DFT results

formula  space group  case  method  result  experimental value
NaAg2TiF7  Cm  -  r2SCAN  average high-frequency dielectric constant 2.966; isotropically averaged refractive index n(λ → ∞) 1.722  -
LaScIr  P4/nmm  -  HSE12  computed band gap E_g 0.00 eV  -
As (arsenic)  R-3m  -  HSE06+D3(BJ)  volume per atom 25.3 Å³/atom  As (Cmce): volume = 22.13 Å³/atom (diffraction)
Ga2AlP2Sb  Cm  -  evGW@r²SCAN  computed band gap E_g 1.73 eV  -
AgSb3O6  P2/m  on the lattice of AgBi3O6  r2SCAN  wavenumber of the lowest-lying optical phonon at the Brillouin zone centre (negative if imaginary) -171.6 1/cm  -
Al8As3N5  I-4m2  -  PET-OMat-S (machine-learned potential)  volume per atom 14.7 Å³/atom  -
PtAlPb  F-43m  -  PBEsol  near-Fermi-level density of states (DOS, window half-width ≈ 0.2 eV) 0.323 states/eV per atom; ⟨v_F⟩ 9.874 10⁵ m/s; modulus of rigidity (Hill average) 23.64 GPa; E_Hill 66.02 GPa; elastic constant C11 146.0 GPa; elastic constant C12 86.27 GPa  -
Sr2Ru4GaGeAs2  Amm2  -  vdW-DF-cx  near-Fermi-level density of states (DOS, window half-width ≈ 0.4 eV) 0.549 states/eV per atom; excess enthalpy over a mechanical mixture of I4mm SrRu2GeAs and I4mm SrRu2GaAs -1.977 meV per atom  -